Ge₂Si₃C₃Sn₂ (space group P3m1, #156); rev-vdW-DF2; lattice constant a 3.286 Å; lattice constant c 17.83 Å; density 5.010 g/cm³; mean distance to the nearest neighbour 2.085 Å
Mo₂CoNiSi₂ (space group R3̄m, #166); r2SCAN; density of states within about 0.2 eV of the Fermi level 0.452 states/eV per atom; spin polarisation near the Fermi level 28.59 %; largest spin moment on one atom 1.456 μB
bcc Ta, at 4 GPa; PBE; volume 17.8 Å³/atom; vs experiment: Ta (Im-3m) at ambient pressure: volume 18.06 Å³/atom (diffraction)
rock-salt ScN (space group Fm3̄m, #225), +3% biaxial strain in the (001) plane; B3LYP; calculated band gap 1.35 eV; vs experiment: unstrained ScN (Fm-3m): band gap 0.9 eV
rock-salt NbC (space group Fm3̄m, #225); PBE; density of states within about 0.2 eV of the Fermi level 0.371 states/eV per atom; mean Fermi velocity 7.994 10⁵ m/s; shear modulus (Hill average) 203.1 GPa; Young's modulus (Hill average) 497.8 GPa; elastic constant C11 662.1 GPa; elastic constant C12 121.9 GPa; vs experiment: shear modulus 167 GPa (average shear modulus), Young's modulus 580 GPa, C11 620 GPa (rock salt, single crystal), C12 200 GPa (rock salt, single crystal)
LiGaF₄ (space group R3̄m, #166); HSE06@PBE; calculated band gap 6.35 eV
GeSiO4 (space group I-4); HSE06@PBE; calculated smallest direct gap 6.774 eV
Al₂Au (space group I4/mcm, #140), +1.5% biaxial strain in the (110) plane; PET-OMAD-S (machine-learned potential); volume 17.3 Å³/atom; vs experiment: unstrained Al2Au (Fm-3m): volume 18.00 Å³/atom (diffraction)
LuNbZr₂H₆ (space group Amm2, #38), at 1.5 GPa; rVV10; volume 10.7 Å³/atom
Pb2SnTiO6 (space group R3m); AM05; hole mass (harmonic mean over directions) 0.748 m_e
HfMoN₂ (space group P6̄m2, #187); PW91 (remark: doubtful: it includes the strain energy of another functional's geometry); formation energy -0.91 eV/atom
VHf2Se6 (space group P-3m1); HSE06; net magnetic moment 0.11 μB/atom
InBP2 (space group P3m1), +1% uniaxial strain along [0001]; PBEsol; density of states within about 0.2 eV of the Fermi level 0.161 states/eV per atom; mean Fermi velocity 3.944 10⁵ m/s; energy relative to the unstrained cell 1.270 meV/atom; uniaxial stress, positive in tension 2.227 GPa
YAl3N4 (space group Pm-3m); HSE06; calculated band gap 2.67 eV
ordered Si₀.₅Ge₀.₅ (space group Imm2, #44), +1.6% uniaxial strain along [100]; PBEsol; volume 21.5 Å³/atom
Ti₃CuAl₂ (space group P2/m, #10), +2% biaxial strain in the (001) plane; PBE; volume 16.0 Å³/atom